PBEsol run on cubic CdF2, -3.6% biaxial strain parallel to (001) (remark: without LO-TO splitting) finished: highest Γ-point phonon frequency = 350 1/cm; vs expt.: unstrained CdF2 (Fm-3m): highest zone-centre phonon 315 cm⁻¹ (300 K, Raman scattering)
SevenNet-l3i5 (machine-learned potential) run on rhombohedral Sb, -0.75% uniaxial strain parallel to [1-100] (remark: without LO-TO splitting) finished: highest Γ-point phonon frequency = 151 1/cm; vs expt.: Sb (R-3m): highest zone-centre phonon 150 cm⁻¹ (at room temperature, by Raman spectroscopy, on crystalline antimony of 99.999% purity)
rigid-ion Morse (force field) run on scandium aluminum oxide (ScAl3O6) [#146], +1.2% uniaxial strain parallel to [0001] (remark: without LO-TO splitting) finished: highest Γ-point phonon frequency = 868 1/cm
MACE-MPA-0 (machine-learned potential) run on YAuAl [F-43m] (remark: without LO-TO splitting) finished: highest Γ-point phonon frequency = 195 1/cm
PBE run on delta-NbN (remark: without LO-TO splitting) finished: highest Γ-point phonon frequency = 375 1/cm
PET-MAD-S 1.6 (machine-learned potential) run on niobium tantalum molybdenum silicide (NbTaMo2Si4) [#47] (remark: without LO-TO splitting) finished: highest Γ-point phonon frequency = 382 1/cm
PET-OMat-S (machine-learned potential) run on CsSrAl7Ge [P4mm] (remark: without LO-TO splitting) finished: highest Γ-point phonon frequency = 317 1/cm
rVV10 run on GaBP2 [#187] (remark: without LO-TO splitting) finished: highest Γ-point phonon frequency = 585 1/cm
PBE run on Al2CS [#160], -3% biaxial strain parallel to (0001) (remark: without LO-TO splitting) finished: highest Γ-point phonon frequency = 728 1/cm
PET-OMAD-S (machine-learned potential) run on vanadium boride (VB) [#225] (remark: without LO-TO splitting) finished: highest Γ-point phonon frequency = 640 1/cm
PET-OMAD-S (machine-learned potential) run on InAl2 [I4/mmm] (remark: without LO-TO splitting) finished: highest Γ-point phonon frequency = 256 1/cm
Stillinger-Weber (force field) run on Zn2SSe [P-4m2], +1.6% biaxial strain in the (110) plane (remark: without LO-TO splitting) finished: highest Γ-point phonon frequency = 436 1/cm